DFT results

GeIn2N4Zn (110) surface (space group Pmn21, orthorhombic); r2SCAN meta-GGA (remark: on (110), O next to In, H to N); energy of H2O's fragments side by side in the try's functional: -1.88 eV
NiSiTe (space group R-3m, rhombohedral); r2SCAN meta-GGA; density: 6.34 g/cm³; energy above competing phases: 64 meV/atom; cohesive energy: 4.12 eV/atom; states at Fermi level: 0.52 per eV per atom
KSi (potassium monosilicide) (space group P-43n, cubic); HSE06 hybrid DFT; volume: 31 Å³/atom [measured: volume 31.40 Å³/atom (293 K, diffraction)]
Ir3Ni (10-10) surface (space group P63/mmc, hexagonal); r2SCAN meta-GGA; surface energy: 2.3 J/m2
V3(PO4)2 (vanadium(II) phosphate) (space group R-3m, rhombohedral); r2SCAN+U; formation energy: -2.4 eV/atom
CaGeN2 (space group I-42d, tetragonal); HSE06 hybrid DFT; calculated least direct gap: 4.09 eV; calculated band gap with spin-orbit coupling: 4.09 eV; density: 4.44 g/cm³; energy above competing phases: 9 meV/atom
K2InAlSe4 (space group I-42m); r2SCAN+rVV10; magnetic moment: 0.0 μB/atom
AlLa3MnS7 (11-20) surface (space group P63, hexagonal); r2SCAN meta-GGA; surface energy: 0.8 J/m2
Fe6Ge6Hf (space group Immm, orthorhombic); r2SCAN meta-GGA; density: 8.77 g/cm³; energy above competing phases: 17 meV/atom; cohesive energy: 4.59 eV/atom; states at Fermi level: 0.39 per eV per atom
LiInTe2 (lithium indium ditelluride) (space group P-4m2, tetragonal), face: (0 0 1); r2SCAN+rVV10; mean surface energy of the equilibrium shape: 0.45 J/m²; flatness of the equilibrium shape: 1.35; elongation of the equilibrium shape: 1; sphericity of the equilibrium shape: 0.91; formation energy of a 5 nm particle: -0.620 eV per atom; share of the equilibrium shape on {001}: 12 %
HfHo2MgO6 (space group P21/c, monoclinic); r2SCAN meta-GGA; density: 8.74 g/cm³
Ac3BiS3 (space group R3c), neutral S vacancy, S-rich; r2SCAN+rVV10; formation energy: 4.8 eV